crystal	symmetry	case	method	remark	result	measured
cadmium indium selenide	P-42m, #111	sheared by +4.5% between the [110] and [001] axes	DFT (PBEsol)	doubtful	average high-frequency dielectric constant 8.258; long-wavelength refractive index n_∞ averaged over polarisation directions 2.874	-
rock-salt gallium nitride	Fm-3m, #225	-	DFT-LDA	-	average high-frequency dielectric constant 7.909; long-wavelength refractive index n_∞ averaged over polarisation directions 2.812; optical birefringence (extraordinary minus ordinary) 0.000	GaN (P63mc): refractive index = 2.33; GaN (hexagonal, P63mc): electronic permittivity = 5.35 (298 K)
ZrO2	Pbcn	-	r2SCAN meta-GGA	-	average high-frequency dielectric constant 4.700; long-wavelength refractive index n_∞ averaged over polarisation directions 2.168	ZrO2 (phase not stated): electronic permittivity = 4.8 (refractive index squared), refractive index = 2.05
wurtzite zinc telluride	-	biaxially strained by -0.5% in the (0001) plane	DFT (PBE)	doubtful	average high-frequency dielectric constant 8.735	unstrained ZnTe (F-43m): electronic permittivity = 7.3 (optical dielectric constant)
rock-salt zinc oxide	-	-	DFT (PBE)	-	average high-frequency dielectric constant 5.540	ZnO (2H, P63mc): electronic permittivity = 3.72
anatase-type tin dioxide	I4_1/amd, #141	-	DFT (PBE)	-	average high-frequency dielectric constant 4.193; long-wavelength refractive index n_∞ averaged over polarisation directions 2.048	SnO2 (P42/mnm): electronic permittivity = 4.05 (average over crystal directions); SnO2 (cassiterite, P42/mnm): refractive index = 2.04 (single crystal, at 589 nm, mean of the principal indices)
As2Te2ClI	P3m1, #156	-	PBE+D3(BJ)	doubtful	average high-frequency dielectric constant 15.28; long-wavelength refractive index n_∞ averaged over polarisation directions 3.909	-
SnSi4C5	I-4m2, #119	biaxially strained by -1.5% in the (001) plane	DFT (PBE)	doubtful	average high-frequency dielectric constant 7.516; long-wavelength refractive index n_∞ averaged over polarisation directions 2.741	-
strontium orthovanadate	R-3m, #166	-1.2% axial strain in the [0001] direction	DFT-LDA	-	average high-frequency dielectric constant 3.923; long-wavelength refractive index n_∞ averaged over polarisation directions 1.981; optical birefringence (extraordinary minus ordinary) 0.012	-
titanium orthosilicate	Cmmm, #65	-	DFT (PBE)	doubtful	average high-frequency dielectric constant 5.747	-
LiCa3MgB3N6	R-3m, #166	biaxially strained by +1.2% in the (0001) plane	r²SCAN+D3(BJ)-ATM	-	average high-frequency dielectric constant 4.139; long-wavelength refractive index n_∞ averaged over polarisation directions 2.034; optical birefringence (extraordinary minus ordinary) -0.034	-
ScInGaN3	P3m1	-	DFT (PBE)	doubtful	average high-frequency dielectric constant 7.511; long-wavelength refractive index n_∞ averaged over polarisation directions 2.741	-
hexagonal cadmium telluride	-	-	DFT (PBEsol)	doubtful	average high-frequency dielectric constant 8.665; long-wavelength refractive index n_∞ averaged over polarisation directions 2.944	CdTe (F-43m): refractive index = 2.74 (at 1550 nm); CdTe (phase not stated): electronic permittivity = 7.2 (80 K)
GeSiO4	Cmmm, #65	cell parameters taken from SnSiO4	DFT (PBEsol)	doubtful	average high-frequency dielectric constant 4.673	-
Mg3ZnO4 (magnesium zinc oxide)	P-43m, #215	-	DFT (PBEsol)	-	average high-frequency dielectric constant 3.447; long-wavelength refractive index n_∞ averaged over polarisation directions 1.857; optical birefringence (extraordinary minus ordinary) 0.000	-
GeZr2O6	Immm, #71	-	DFT-LDA	doubtful	average high-frequency dielectric constant 6.541; long-wavelength refractive index n_∞ averaged over polarisation directions 2.558	-
LiI	Fm-3m	-	DFT (PBE)	-	average high-frequency dielectric constant 4.105; long-wavelength refractive index n_∞ averaged over polarisation directions 2.026; optical birefringence (extraordinary minus ordinary) 0.000	electronic permittivity = 3.8 (tabulated), refractive index = 1.955 (at 589 nm, 298 K)
Ga4TeSe2S	P3m1	-	PBE+D3(BJ)	doubtful	average high-frequency dielectric constant 8.520; long-wavelength refractive index n_∞ averaged over polarisation directions 2.919	-
CdRh2O4 (cadmium rhodium oxide)	Fd-3m, #227	cell parameters taken from ZnRh2O4	DFT (PBEsol)	doubtful	average high-frequency dielectric constant 8.824; long-wavelength refractive index n_∞ averaged over polarisation directions 2.971	-
cubic BaF2	Fm-3m	+1.6% uniaxial strain along [111], other dimensions held	DFT-LDA	-	average high-frequency dielectric constant 2.358	unstrained BaF2 (fluorite, Fm-3m): electronic permittivity = 2.15 (298 K)
CsGeBrI2	Cm, #8	-	DFT (PBEsol)	doubtful	average high-frequency dielectric constant 5.570; long-wavelength refractive index n_∞ averaged over polarisation directions 2.360	-
HZO	P-4m2, #115	-	DFT-LDA	-	average high-frequency dielectric constant 5.279; long-wavelength refractive index n_∞ averaged over polarisation directions 2.298; optical birefringence (extraordinary minus ordinary) -0.130	-
rubidium hydride	Fm-3m, #225	cell parameters taken from KH	DFT (PBEsol)	-	average high-frequency dielectric constant 3.193	-
WMoSe2Te2	P-6m2, #187	biaxially strained by -0.75% in the (0001) plane	PBE+D3(BJ)	doubtful	average high-frequency dielectric constant 16.80	-
In2GaAl2P5	R3m	-	DFT (PBEsol)	doubtful	average high-frequency dielectric constant 9.838; long-wavelength refractive index n_∞ averaged over polarisation directions 3.137	-
α-lithium aluminate	R-3m, #166	biaxially strained by +1.2% in the (0001) plane	DFT-LDA	-	average high-frequency dielectric constant 3.135; long-wavelength refractive index n_∞ averaged over polarisation directions 1.770; optical birefringence (extraordinary minus ordinary) -0.065	unstrained LiAlO2 (orthorhombic, Pna21): refractive index = 1.615 (at 589 nm, greatest principal value)
O1-nickel dioxide	P-3m1, #164	biaxially strained by -0.75% in the (0001) plane	PBE+D3(BJ)	doubtful	average high-frequency dielectric constant 12.64	-
CdHgBe2S4 (cadmium mercury beryllium sulfide)	P3m1, #156	-1.5% axial strain in the [0001] direction	DFT (PBEsol)	doubtful	average high-frequency dielectric constant 6.731	-
portlandite (CaH2O2)	-	-	PBEsol+D3(BJ)	-	average high-frequency dielectric constant 2.775; long-wavelength refractive index n_∞ averaged over polarisation directions 1.666; optical birefringence (extraordinary minus ordinary) -0.073	refractive index = 1.574 (at 589 nm), size of the birefringence = 0.029 (portlandite, optically negative)
TlI-type silver chloride	Cmcm, #63	-	DFT (PBEsol)	-	average high-frequency dielectric constant 5.951; long-wavelength refractive index n_∞ averaged over polarisation directions 2.439	AgCl (Fm-3m): refractive index = 1.98 (infrared window material); AgCl (NaCl type, Fm-3m): electronic permittivity = 4.01
calcium nitride hydride	P-3m1, #164	-	DFT (PBE)	-	average high-frequency dielectric constant 5.450	-
YGaN2 (yttrium gallium nitride)	R-3m, #166	cell parameters taken from YInN2	DFT (PBEsol)	doubtful	average high-frequency dielectric constant 10.26; long-wavelength refractive index n_∞ averaged over polarisation directions 3.203	-